Task: estimate the PET-OMat-S (machine-learned potential) result for Ag6Cl5I in Cmmm.
Answer: lowest optical phonon at the zone centre (negative if imaginary) 22.85 cm⁻¹

Q: What does PET-OMat-S (machine-learned potential) give for mercuric telluride in F-43m?
A: The bulk modulus is 36 GPa.
In the lab, it shows a bulk modulus of 47.59 GPa.

Q: What does GW (G0W0 from PBE) give for ordered CdSe0.5S0.5 in P-4m2?
A: The computed smallest direct gap is 1.440 eV.

Task: estimate the PBE result for Mn5FeSn2 in Amm2 (+2.4% (010) biaxial strain, out-of-plane dimension fixed).
Answer: magnetic moment 1.39 μB per atom

Task: estimate the optB88-vdW result for GeSc4Te7 in P-3m1.
Answer: hole mass (harmonic mean over directions) 0.367 m_e, shear modulus (Hill average) 24.21 GPa, Young's modulus (Hill average) 60.85 GPa, elastic constant C11 81.29 GPa and elastic constant C12 22.57 GPa

Q: What does MACE-MPA-0 (machine-learned potential) give for Ru2Ga in Cmmm?
A: The formation energy is 0.17 eV per atom.

Q: What does PBEsol give for ordered Ga1.5Al0.5O3 in Cm (+3% axial strain in the [001] direction) (remark: doubtful)?
A: The hole mass (harmonic mean over directions) is 3.640 m_e.

Q: What does r2SCAN give for Pb2TiRuO6 in Pmm2 (ε_biax = +0.8% in the (001) plane)?
A: The computed band gap is 0.00 eV.

Task: estimate the PBE result for ordered Hf0.5Zr0.5SiO4 in I-4m2 (+1% (110) biaxial strain, out-of-plane dimension fixed).
Answer: mean distance to the nearest neighbour 1.733 Å, shortest distance from Hf to its first shell of neighbours 2.149 Å and longest distance from Hf to its first shell of neighbours 2.287 Å

Task: estimate the PBE result for TaNbTiN3 in P-6m2.
Answer: lattice constant a 2.968 Å, lattice constant c 16.33 Å, density 9.697 g/cm³, mean distance to the nearest neighbour 2.179 Å, shortest distance from Ta to its first shell of neighbours 2.179 Å and longest distance from Ta to its first shell of neighbours 2.213 Å

Q: What does LDA give for tantala in Cmmm (ε_biax = +0.8% in the (001) plane)?
A: The lattice constant a is 3.852 Å, the lattice constant b is 13.05 Å, the lattice constant c is 3.845 Å, the density is 7.590 g/cm³, the mean distance to the nearest neighbour is 1.937 Å and the shortest distance from O to its first shell of neighbours is 1.909 Å.
Experiment gives unstrained Ta2O5 (phase not stated) a density of 8.2 g/cm³ (given as specific gravity).

Q: What does EAM (force field) give for CoNiAl2 in P4/mmm (ε_biax = +1.2% in the (100) plane)?
A: The lowest optical phonon at the zone centre (negative if imaginary) is 166.3 cm⁻¹.

Q: What does LDA give for 2H-SnS2 in P-3m1?
A: The volume is 21.4 Å³ per atom.

Q: What does r2SCAN give for ordered Sn0.5Ge0.5O2 in P-421m?
A: The volume is 10.7 Å³ per atom.

Task: estimate the PBEsol result for hexagonal niobium diboride.
Answer: elastic Debye temperature 880.5 K
In experiments on it, the Debye temperature is 846 K (polycrystal, calorimetric, low-temperature specific heat).

Q: What does rev-vdW-DF2 give for TiMo2ReTe8 in P-6m2 (at 1 GPa)?
A: The density of states within about 0.4 eV of the Fermi level is 0.435 states/eV per atom.